Calculated properties

## La2Au3Sb in No. 25, V(Au)× center (next to 1 Au and 2 Sb), (001) biaxial strain ε = +1% (indexed on the ordered crystal's axes), 24 atoms per cell
DFT (PBE) results
mean radial shift ⟨Δr⟩ of the defect's first neighbours (negative if inward): -0.208 angstrom
max. displacement of host atoms: 0.232 angstrom

## Ni3Cl5Br in Cm, sheet, 1 layer
rev-vdW-DF2 results
cleavage energy Ecl: 0.2 J m⁻²

## WV2MoO10 in P-4
vdW-DF-C09 results
remark: doubtful: it includes the strain energy of another functional's geometry
E_form: -2.3 eV per atom

## LiMg6MnO8 in No. 123
r2SCAN meta-GGA results
near-Fermi-level density of states (DOS, window half-width ≈ 0.4 eV): 0.032 states/eV per atom
spin polarisation of the electronic states near the Fermi level: 99.88 %
maximum atom-resolved spin moment: 3.315 μB

## Be3ZnS2Te2 in No. 160
HSE06 hybrid DFT results
computed Eg: 2.5 eV

## MgZnO2 in No. 187, F(O) center (next to 3 Mg and 2 Zn), 1 of 16 replaced
DFT (PBE) results
lattice parameter a: 3.520 angstrom
c lattice constant: 4.406 angstrom
average of the 5 shortest interatomic distances from the doping site: 2.210 angstrom
relative change in mean atomic volume: 2.064 %

## InGa2B2P5 in I-4m2, (100) surface, 7.2 Å film
PBE+D3(BJ) results
remark: doubtful: it includes the strain energy of another functional's geometry
specific surface energy: 1.0 J m⁻²

## hcp Cu(10-10), film thickness 10.9 Å
r2SCAN meta-GGA results
remark: doubtful: it includes the strain energy of another functional's geometry
specific surface energy: 1.6 J m⁻²
measured: Cu (Fm-3m): mean surface energy 1.65 J/m²

## In6N5P in No. 156
PET-OMat-S (machine-learned potential) results
Hill shear modulus: 42.22 GPa
VRH Young's modulus: 111.4 GPa
elastic modulus C11: 160.2 GPa
elastic modulus C12: 76.64 GPa
elastic modulus C13: 66.46 GPa
elastic modulus C33: 183.4 GPa

## YAgMg in No. 189
r2SCAN meta-GGA results
E_form: -0.1 eV per atom

## W4SSe7 in P3m1, neutral Se vacancy (site 3 of 7), 36-atom cell
HSE06@PBE results
computed widest gap in the density of states around EF: 1.089 eV
computed energy separation between the highest filled and lowest empty states: 1.089 eV

## α-Si3N4 in P31c, neutral O interstitial, 28-atom cell
HSE06@PBE results
computed widest gap in the density of states around EF: 5.911 eV
computed energy separation between the highest filled and lowest empty states: 5.911 eV
measured: undoped Si3N4 (P31c): optical gap 5.6 eV (powder, diffuse reflectance edge)

## B3N2P in No. 8, B(P)× center (site 2 of 2), 36-atom simulation cell, with respect to the elemental phases
SevenNet-l3i5 (machine-learned potential) results
E_form: -0.5 eV

## InGa5Al4Sb10 in No. 6
DFT (PBEsol) results
mixing energy relative to Ga3Al2Sb5 and In3Al2Sb5 in the Cm structure: 3.586 meV per atom

## Hf2ZrS2Se4 in Cm, Br substituting for S, 1 in 6
PET-OMat-S+D3(BJ) (machine-learned potential) results
ΔE_sub: 0.0 eV

## HfZrN2 in P4/mmm, neutral N interstitial, 32-atom cell
DFT (PBE) results
near-Fermi-level density of states (DOS, window half-width ≈ 0.4 eV): 0.304 states/eV per atom